First-principles data

BiSb3Se2Te4 (Cm), sheet, 1 layer | HSE06@PBE | calculated smallest direct gap: 1.356 eV
LuTlPI (R3m) | rev-vdW-DF2 | calculated smallest direct gap: 2.316 eV
trigonal In2SeS (P3m1) | DFT (PBE) | calculated smallest direct gap: 0.521 eV
(0001)-oriented rhombohedral indium sesquioxide surface, 9.7 Å slab | hybrid DFT (HSE06) | calculated smallest direct gap: 2.849 eV; vs measured: bulk In2O3 (bixbyite, Ia-3): band gap 2.9 eV
beta-TaNO (P21/c) | PW91 | calculated smallest direct gap: 2.167 eV; vs measured: smallest direct gap 2.67 eV (powder, optical)
(11-20)-oriented anti-CdCl2-type cesium monoxide surface (R-3m), 8.2 Å slab | SCAN | calculated smallest direct gap: 1.093 eV; vs measured: bulk Cs2O (R-3m): smallest direct gap 2.2 eV (powder, 4.2 K, optical absorption)
CuPt-ordered InAlP2 (R3m), (11-20) surface, 8.1 Å film | r2SCAN+SOC | calculated smallest direct gap: 2.061 eV; vs measured: In0.5Al0.5P (zincblende random alloy, F-43m): smallest direct gap 2.6 eV (film, low-temperature optical absorption)
(010)-oriented orthorhombic SnSi2Ge3 surface (Imm2), hydrogen-terminated film, 12.3 Å thick | HSE06@PBE | calculated smallest direct gap: 1.185 eV
hexagonal PbCdTe2 (P6_3mc) | hybrid DFT (HSE06) | calculated smallest direct gap: 1.730 eV
ceria (CeO2) (Fm-3m), (111) surface, 6.3 Å film | RPBE | calculated smallest direct gap: 1.762 eV; vs measured: bulk CeO2 (cubic fluorite, Fm-3m): smallest direct gap 3.27 eV (powder, UV-vis absorption)
(10-10)-oriented 2H-gallium(III) phosphide surface, 6.7 Å slab | revPBE | calculated smallest direct gap: 1.790 eV; vs measured: GaP (P63mc): band gap 2.19 eV (nanostructure, film, 10 K, photoluminescence excitation)
rhombohedral ScGeBiTe4 (R3m), sheet, 1-layer | r2SCAN+rVV10 | calculated smallest direct gap: 1.046 eV
monoclinic Bi3Sb3Se4Te5 (Cm) | optB88-vdW (remark: doubtful: the gap is so narrow that the bands may be crossed or inverted) | calculated smallest direct gap: 0.112 eV
(10-10)-oriented trigonal barium zinc oxide surface (P3_121), 11.9 Å slab | DFT (PBEsol) | calculated smallest direct gap: 2.059 eV
monoclinic PtPdSe4 (P2_1/c) | DFT (PBEsol) (remark: doubtful: the gap is so narrow that the bands may be crossed or inverted) | calculated smallest direct gap: 0.523 eV
(11-20)-oriented rhombohedral In4GaP5 surface (R3m), 8.3 Å slab | hybrid DFT (HSE06) | calculated smallest direct gap: 1.991 eV; vs measured: bulk Ga0.2In0.8P (alloy, F-43m): band gap 1.54 eV (single crystal, 300 K, direct, absorption)